Computed values

With r2SCAN+rVV10, we obtain for palladium sulfite in #12 an enthalpy of formation of -0.9 eV atom⁻¹.
With DFT (r2SCAN), we obtain for Y<sub>3</sub>Si<sub>4</sub> in #71 (NSP calculation) an enthalpy of formation of -0.8 eV atom⁻¹.
With r2SCAN+D4, we obtain for tetradymite (Bi<sub>2</sub>Te<sub>2</sub>S) in #166 an enthalpy of formation of -0.3 eV atom⁻¹.
With SCAN, we obtain for HfZrO4 in P21/c an enthalpy of formation of -3.7 eV atom⁻¹.
With r2SCAN+rVV10, we obtain for Cu<sub>2</sub>ZnSnSe<sub>2</sub>S<sub>2</sub> in #42 an enthalpy of formation of -0.5 eV atom⁻¹.
Calculations on Pd<sub>2</sub>Cu<sub>5</sub> in #15 with DFT (r2SCAN) yield an enthalpy of formation of -0.1 eV atom⁻¹.
With r2SCAN+U+rVV10, we obtain for Ca<sub>2</sub>Mn<sub>3</sub>O<sub>8</sub> in #12 an enthalpy of formation of -2.4 eV atom⁻¹.
With DFT (r2SCAN), we obtain for wurtz-stannite copper zinc silicon sulfide an enthalpy of formation of -0.7 eV atom⁻¹.
With r2SCAN+rVV10, we obtain for Sc<sub>2</sub>InS in #166 an enthalpy of formation of -1.3 eV atom⁻¹.
Calculations on MnIr<sub>2</sub>Al<sub>4</sub> in #166 with DFT (r2SCAN) yield an enthalpy of formation of -0.8 eV atom⁻¹.
Calculations on CuCdF<sub>4</sub> in #140 with r2SCAN+U yield an enthalpy of formation of -2.2 eV atom⁻¹.
Calculations on TaMn<sub>3</sub> in #156 with DFT (r2SCAN) yield an enthalpy of formation of 0.0 eV atom⁻¹.
Calculations on Ca5Pd2Sb in I4/mcm with DFT (r2SCAN) yield an enthalpy of formation of -0.8 eV atom⁻¹.
With r2SCANh, we obtain for Sr<sub>24</sub>W<sub>7</sub>SbO<sub>48</sub> in #2 an enthalpy of formation of -2.9 eV atom⁻¹.
With DFT (r2SCAN), we obtain for Ti6Re5Ir in Immm an enthalpy of formation of -0.6 eV atom⁻¹.
Calculations on Ba8Bi15VO48 in P312 with DFT (r2SCAN) yield an enthalpy of formation of -1.6 eV atom⁻¹.
Calculations on ZrMoP in #189 with DFT (r2SCAN) yield an enthalpy of formation of -1.1 eV atom⁻¹.
Calculations on CuHg<sub>2</sub>AlS<sub>4</sub> in #121 with DFT (r2SCAN) yield an enthalpy of formation of -0.6 eV atom⁻¹.
Calculations on Cu<sub>16</sub>ScIn<sub>7</sub>O<sub>32</sub> in #5 with r2SCAN+U yield an enthalpy of formation of -1.2 eV atom⁻¹.
With r2SCAN+rVV10, we obtain for Ag<sub>3</sub>BiSe<sub>2</sub>S<sub>2</sub> in #5 an enthalpy of formation of -0.1 eV atom⁻¹.
Calculations on MoAlB MAB phase in #63 with r2SCAN+rVV10 yield an enthalpy of formation of -0.5 eV atom⁻¹. When MoAlB (Cmcm) is measured, the formation enthalpy is -132 kJ/mol (layered orthorhombic MoAlB, ceramic, 298 K, thermal analysis and calorimetry with literature data for MoB and Al).
Calculations on Ca<sub>7</sub>PbZr<sub>8</sub>(BO<sub>3</sub>)<sub>16</sub> in #148 with PBE0 yield an enthalpy of formation of -3.0 eV atom⁻¹.
With PBE0, we obtain for Mg<sub>8</sub>Sc<sub>15</sub>VO<sub>32</sub> in #166 an enthalpy of formation of -3.4 eV atom⁻¹.
Calculations on Y<sub>3</sub>C<sub>2</sub> in #164 with vdW-DF3-opt2 yield an enthalpy of formation of -0.4 eV atom⁻¹.
Calculations on 4H-silicon carbide in #186 with r2SCAN+rVV10 yield an enthalpy of formation of -0.3 eV atom⁻¹. Experimentally, it has a formation enthalpy of -66.6 kJ/mol (4H).
With DFT (r2SCAN), we obtain for Gd<sub>3</sub>Rh<sub>2</sub>Tl<sub>3</sub> in #189 an enthalpy of formation of -0.6 eV atom⁻¹.
Calculations on CaMnSe<sub>2</sub> in #166 with r2SCAN+rVV10 yield an enthalpy of formation of -1.6 eV atom⁻¹.
Calculations on Bi<sub>4</sub>Sb<sub>2</sub>S<sub>9</sub> in #15 with r2SCAN+rVV10 yield an enthalpy of formation of -0.3 eV atom⁻¹.
Calculations on Fe<sub>4</sub>Co<sub>3</sub> in #166 with DFT (r2SCAN) yield an enthalpy of formation of -0.1 eV atom⁻¹.
Calculations on ScFeAl in #38 with DFT (r2SCAN) yield an enthalpy of formation of -0.4 eV atom⁻¹.
Calculations on epsilon-Cu3Sn in Cmcm with DFT (r2SCAN) yield an enthalpy of formation of 0.0 eV atom⁻¹. Experimentally, Cu3Sn (ε) has a formation enthalpy of -33 kJ/mol, or -0.085 eV/atom (298 K).
Calculations on Sr<sub>2</sub>Au<sub>3</sub>Si in #25 with DFT (r2SCAN) yield an enthalpy of formation of -0.7 eV atom⁻¹.